Simulation summary

According to PBE, the hexagonal AgZn3(11-20) surface [P-6m2] (film 5.7 angstroms in thickness) has a surface energy γ of 0.76 J/m^2.
At the HSE06@PBE level, the trigonal ordered Cd0.5Zn0.5S0.5Se0.5(11-20) surface [P3m1] (film 8.2 angstroms in thickness) shows a computed bandgap energy of 2.63 eV. When Cd0.5Zn0.5S0.5Se0.5 (wurtzite, P63mc) is measured, the band gap is 2.43 eV (film, 300 K, optical transmission).
According to HSE06@PBE, the orthorhombic PbCd2S3(100) surface [Imm2] (film 8.4 angstroms in thickness) has a computed smallest valence-to-conduction band gap at the same k-point of 2.613 eV.
According to PBE+D3(BJ), monoclinic AgSbBr4 [P2/m] has a formation enthalpy of -0.69 eV/atom.
At the PET-MAD-S 1.6 (machine-learned potential) level, tetragonal ordered K0.75Na0.25In0.5Al0.5 [P-4m2] shows a mean atomic volume of 27.9 Å³ per atom.
According to PBEsol, a neutral aluminum-site vacancy (11-fold site) in trigonal Pt2Al3 [P-3m1] (45-atom supercell at -0.8% (0001) epitaxial strain) has an average displacement of first-nearest-neighbor atoms away from the defect site of -0.044 Å and a largest host-atom relaxation distance of 0.174 Å.
At the PBE level, the (11-20) surface of SnSi2 [P3m1] (6.2 Å film, hydrogen-capped) shows an excess energy per unit surface area vs. the bulk and free H2 molecules of 0.143 J/m^2.
At the PBEsol+D3(BJ) level, L12 AuAg3 shows a DOS near EF (about ±0.2 eV) of 0.262 states/eV per atom.
According to r2SCAN, zinc-blende Sn0.5Si0.5 has a mean atomic volume of 27.4 Å³ per atom.
According to r2SCAN, the orthorhombic Cd2HgSTe2(010) surface [Imm2] (film 8.9 angstroms in thickness) has an electron affinity of 4.49 eV.
At the PBEsol level, the hexagonal CoAg(11-20) surface [P-6m2] (film 4.0 angstroms in thickness) shows a workfunction of 4.51 eV.
According to SevenNet-0 (machine-learned potential), rhombohedral ordered Na0.5Li0.5Ta0.5Nb0.5O3 [R3] has an isotropic shear modulus μ (Hill approximation) of 49.59 GPa, an isotropic Young's modulus in the Voigt–Reuss–Hill (VRH) scheme of 126.1 GPa, a single-crystal elastic constant C11 of 163.3 GPa, a single-crystal elastic constant C12 of 45.91 GPa, a single-crystal elastic constant C13 of 56.65 GPa and a single-crystal elastic constant C33 of 186.2 GPa.
According to r2SCAN, the α-Y(10-10) surface (film 18.7 angstroms in thickness) has a surface energy γ of 1.02 J/m^2.
According to PBE, germanium-site zinc in hexagonal ordered Al3Si0.5Ge0.5 [P-6m2] (x_Zn = 16.7%) has a lattice parameter a of 5.764 Å, a lattice parameter c of 4.625 Å, a mean dopant-site bond length (CN = 12) of 2.844 Å and a volume change per atom of -0.435 %.
According to PBE, the orthorhombic ordered Ta0.5Nb0.5Sb(100) surface [Imm2] (film 7.3 angstroms in thickness) has a total density of states (TDOS) at EF of 0.721 states/eV per atom.
At the PBE level, a neutral zinc-site vacancy (site 1 of 2) in monoclinic MgCd2Zn3O6 [C2] (36-atom supercell, referenced to the pure elements) shows an E_form of 5.44 eV.
At the PBE level, hexagonal In [P63/mmc] shows a lattice parameter a of 3.392 Å and a lattice parameter c of 11.06 Å.
According to PBE, spinel ZnRh2O4 has a lattice parameter a of 8.617 Å, a density of 6.959 g/cm3, an average nearest-neighbour interatomic distance of 2.039 Å and a mean nearest-neighbour (NN) distance of zinc for a coordination number of 4 of 2.029 Å. Experiment gives ZnRh2O4 (Fd-3m) a = 8.537 Å (spinel).
According to PBE, cubic CeHf3O8 [Pm-3m] has a mean atomic volume of 11.5 Å³ per atom.
At the PBE+D3(BJ) level, a sheet of VS2 [R-3m] (2 layers) shows an average nearest-neighbour interatomic distance of 2.333 Å, a geometric thickness (center to center of the outermost atoms) of 8.809 Å and an average layer spacing d_avg of 5.846 Å.
According to PBEsol, the CsCl-type CsH(110) surface [Pm-3m] (film 21.8 angstroms in thickness) has an electron affinity of 0.71 eV.
According to PBE, a (110) film of FePt (around 11 Å thick, {100} surface in the parent cubic setting) has a workfunction of 4.74 eV.
At the MACE-MPA-0+D3(BJ) (machine-learned potential) level, Re substituting for Mo (site 1 of 3) in Mo2S3Se [P-6m2] (1 in 12) shows a substitution energy of 1.33 eV.
According to LDA, a (111)-oriented surface of awaruite (Ni3Fe) (film 8.0 angstroms in thickness) has a surface energy γ of 2.58 J/m^2.
At the HSE06@PBE level, a sheet of InGaSSe [R3m] (4 layers) (remark: doubtful) shows an electron affinity of 3.81 eV.
At the HSE06@PBE level, In substituting for Ga (site 1 of 3) in Ga7P4As3 [R3] (1 in 14) shows a computed largest eigenvalue gap in the neighborhood of the Fermi level of 1.934 eV and a computed HOMO-LUMO energy gap ΔEHL of 1.934 eV.
According to r2SCAN, N substituting for C (site 1 of 6) in TaSiC2 [P3m1] (1 in 24) has a lattice parameter a of 3.206 Å, a lattice parameter c of 16.37 Å, a mean dopant-site bond length (CN = 4) of 1.970 Å and a volume change per atom of -0.455 %.
At the PBEsol level, the (10-10) surface of wurtzite HgS [P63mc] (14.4 Å film) shows an ionisation energy of 5.48 eV. As measured, HgS (phase not stated) has an ionisation energy of 5.9 eV (photoelectric threshold).
At the PBEsol level, ScZnAlO4 [R3m] shows an isotropic shear modulus μ (Hill approximation) of 70.53 GPa, an isotropic Young's modulus in the Voigt–Reuss–Hill (VRH) scheme of 187.8 GPa, a single-crystal elastic constant C11 of 284.7 GPa, a single-crystal elastic constant C12 of 138.5 GPa and a single-crystal elastic constant C13 of 130.1 GPa.
At the PBEsol level, the tetragonal ordered Hf0.5Zr0.5N(101) surface [I41/amd] (film 8.1 angstroms in thickness) shows a DOS near EF (about ±0.2 eV) of 0.500 states/eV per atom.
According to rSCAN, 1T-TiSe2 [P-3m1] (remark: doubtful: it includes the strain energy of another functional's geometry) has a formation enthalpy of -1.27 eV/atom.
At the PBE level, the EuGe2-type CaSi2(11-20) surface (film 9.7 angstroms in thickness) shows a DOS near EF (about ±0.2 eV) of 0.257 states/eV per atom.